| Formula | Space group | Case | Method | Remark | Formation energy per atom [eV per atom] | expt. |
|---|---|---|---|---|---|---|
| MoVNb2Ta2N6 | P-6, #174 | - | TPSS | doubtful: it includes the strain energy of another functional's geometry | -1.0 | - |
| AlScYN3 | Amm2, #38 | - | MACE-MPA-0 (machine-learned potential) | - | -1.4 | - |
| AlGa | Pm-3m, #221 | - | MACE-MPA-0 (machine-learned potential) | - | 0.1 | - |
| HfTi2N2O | I4mm | - | MACE-MPA-0 (machine-learned potential) | - | -2.0 | - |
| SnMoS3Se | P3m1, #156 | - | PBE+D3(BJ) | - | -0.5 | - |
| AlGaSc2N4 | R3m, #160 | - | DFT (PBE) | - | -1.2 | - |
| SbNbSe4 | P-6m2 | - | PBE+D3(BJ) | - | -0.4 | - |
| SSi3O8 | C2, #5 | - | DFT (PBE) | - | -2.1 | - |
| Zr2Hf2N3 | R3m, #160 | - | MACE-MPA-0 (machine-learned potential) | - | -1.5 | - |
| ZnCdSe2 | P3m1, #156 | - | DFT (PBE) | - | -0.6 | - |
| AlHf3C2 MAX phase | - | - | DFT (PBEsol) | - | -0.8 | - |
| GaIn2Sb2As | P3m1 | - | optB86b-vdW | - | -0.1 | - |
| AuPd | Imma, #74 | - | MACE-MPA-0 (machine-learned potential) | - | -0.1 | - |
| AlIn2Sb2As | Imm2, #44 | - | PET-MAD-S 1.6 (machine-learned potential) | - | -0.3 | - |
| HfNbP | Pnma, #62 | - | LAK | doubtful: it includes the strain energy of another functional's geometry | -0.9 | - |
| MoW2C3 | P-6m2, #187 | - | DFT (PBE) | - | -0.2 | - |
| Pd3Rb2S4 | Fddd, #70 | - | LAK | doubtful: it includes the strain energy of another functional's geometry | -0.9 | - |
| PbSi3CGe3 | Cm, #8 | - | DFT (PBEsol) | - | 0.3 | - |
| Sn2OF5 | C2/m | - | SevenNet-0 (machine-learned potential) | - | -2.3 | - |
| SnHfS2Se2 | P2/m, #10 | - | PBE+D3(BJ) | - | -0.9 | - |
| WTaS2Se2 | P3m1 | - | vdW-DF-cx | doubtful: it includes the strain energy of another functional's geometry | -0.9 | - |
| PbSi7C8 | Pm | - | DFT (PBEsol) | - | 0.0 | - |
| Na5Ag3O4 | I4/mmm, #139 | - | DFT (PBE) | - | -0.8 | - |
| Sn2NiCu2Ag3 | Pmm2, #25 | - | MS2 | doubtful: it includes the strain energy of another functional's geometry | 0.0 | - |
| Cd2MgSe3 | I-4m2, #119 | - | DFT (PBE) | - | -0.8 | - |
| spinel zinc thiochromite | Fd-3m, #227 | - | revPBE | doubtful: it includes the strain energy of another functional's geometry | -0.7 | - |
| TaSi3C2Ge2 | Cm, #8 | - | LAK | doubtful: it includes the strain energy of another functional's geometry | 0.2 | - |
| ZrSiO4 | P21 | - | DFT (PBE) | - | -3.0 | ZrSiO4 (I41/amd): formation enthalpy = -2035 kJ/mol (powder, 298 K, oxide melt solution calorimetry) |
| Al2IrCo | P4/mmm, #123 | - | optB86b-vdW | doubtful: it includes the strain energy of another functional's geometry | -0.8 | - |
| InB3N4 | Imm2, #44 | - | MACE-MPA-0 (machine-learned potential) | doubtful: it includes the strain energy of another functional's geometry | -0.1 | - |
| MoWS2Se2 | P-6m2, #187 | - | rev-vdW-DF2 | - | -0.8 | - |
| dimanganese antimonide | P4/nmm, #129 | in the ferromagnetic phase | DFT (r2SCAN) | doubtful: it includes the strain energy of another functional's geometry | 0.0 | Mn2Sb (P4/nmm): formation enthalpy = -7.8 kcal/mol (298 K) |